Simulation summary

- ordered Ge0.5Si0.5O2 (C2, monoclinic): DFT-PBEsol calculated smallest direct gap 4.340 eV
- LiSbS2 (R-3m, rhombohedral), uniaxial strain ε = -1% along [11-20]: PBE0@PBE calculated smallest direct gap 2.029 eV
- TaSbO5 (P2/m, monoclinic): DFT (r2SCAN) calculated smallest direct gap 1.738 eV
- AlN (F-43m), -0.8% biaxial strain in the (001) plane: GW (G0W0@PBE) calculated smallest direct gap 5.624 eV [experimental value: AlN (F-43m): smallest direct gap 5.93 eV (film, spectroscopic ellipsometry)]
- InGaPSb (P3m1, trigonal), (0001) biaxial strain, ε = +1.2%: DFT (r2SCAN) calculated smallest direct gap 0.230 eV
- TiO2 (P3221): GW (G0W0@PBE) calculated smallest direct gap 5.702 eV [experimental value: TiO2 (anatase, I41/amd): smallest direct gap 3.5 eV]
- MgCdZn2O4 (Pm, monoclinic), uniaxial strain ε = +2% along [001]: DFT (r2SCAN) calculated smallest direct gap 1.177 eV
- Pb2TiSnO6 (Pmm2, orthorhombic), at the lattice parameters of Ba2TiSnO6: hybrid DFT (HSE06) calculated smallest direct gap 2.966 eV
- BiAlO3 (R3m, rhombohedral): PBEsol+D3(BJ) calculated smallest direct gap 2.824 eV
- SnGe6SeTe6 (Cm, monoclinic): HSE06@PBE calculated smallest direct gap 0.605 eV
- In7P4As3 (Cm, monoclinic): PBE0 calculated smallest direct gap 1.617 eV
- YScGa2O6 (P21/c, monoclinic), (001) biaxial strain, ε = -2%: DFT-PBEsol calculated smallest direct gap 2.451 eV
- pyrite-type HAlO2: hybrid DFT (HSE06) calculated smallest direct gap 7.311 eV
- zinc-blende MgTe: DFT-PBEsol calculated smallest direct gap 2.346 eV [experimental value: band gap 3.5 eV (quoted in the Experimental column of Table 1)]
- WSSe, sheet, +1.6% biaxial strain in its plane: GFN1-xTB (tight binding) calculated smallest direct gap 1.850 eV
- Li3NbS4 (P-43m, cubic), (001) biaxial strain, ε = +1.5%: optB88-vdW calculated smallest direct gap 2.983 eV
- ordered AlSe0.5S0.5 (P-6m2, hexagonal): r²SCAN+D3(BJ) calculated smallest direct gap 2.722 eV
- ordered Sn0.125Si0.875 (I-42m, tetragonal): HSE06@PBE calculated smallest direct gap 1.173 eV
- GaN (P63/mmc): DFT (LDA) calculated smallest direct gap 1.668 eV [experimental value: GaN (P63mc): band gap 3.4 eV (bulk)]
- InNbC2 (P63mc), +2.4% biaxial strain in the (11-20) plane, other dimensions held: HSE06@PBE calculated smallest direct gap 1.705 eV
- AuInCl4 (C2/m), at 1 GPa: hybrid DFT (HSE06) calculated smallest direct gap 2.357 eV
- YGa3O6 (R3, rhombohedral): DFT (r2SCAN) calculated smallest direct gap 3.879 eV
- hexagonal diamond (C), (0001) biaxial strain, ε = +2%: GW (G0W0@PBE) calculated smallest direct gap 6.349 eV [experimental value: unstrained C (diamond, Fd-3m): smallest direct gap 7.12 eV (onset of direct absorption, natural diamond, optical absorption)]
- ordered Hf0.5Zr0.5O2 (P-4m2, tetragonal), P = 4 GPa: HSE06@PBE calculated smallest direct gap 6.428 eV
- In2AlGaO6 (R3, rhombohedral): DFT (r2SCAN) calculated smallest direct gap 3.073 eV
- MgSnO3 (R32, rhombohedral), uniaxially strained by +2.4% along [11-20], zero transverse strain: GLLB-SC calculated smallest direct gap 4.584 eV
- CrGaO3 (R32, rhombohedral), (0001) biaxial strain, ε = +2.25%: DFT-PBE calculated smallest direct gap 2.061 eV
- Hf3SnO8 (Pmmm): HSE03 calculated smallest direct gap 3.311 eV
- CuNbO3 (R-3c, rhombohedral), (0001) biaxial strain, ε = -1%: hybrid DFT (HSE06) calculated smallest direct gap 1.389 eV [experimental value: unstrained CuNbO3 (C2/m): smallest direct gap 2.09 eV (powder, diffuse reflectance)]
- γ-Ge3N4: MS2 calculated smallest direct gap 2.359 eV
- HfSi5N8 (Pm, monoclinic), (001) biaxial strain, ε = +2.4%: DFT-PBE calculated smallest direct gap 3.061 eV
- bixbyite In2O3 (Ia-3, cubic): DFT (r2SCAN) calculated smallest direct gap 1.625 eV [experimental value: band gap 2.6 eV]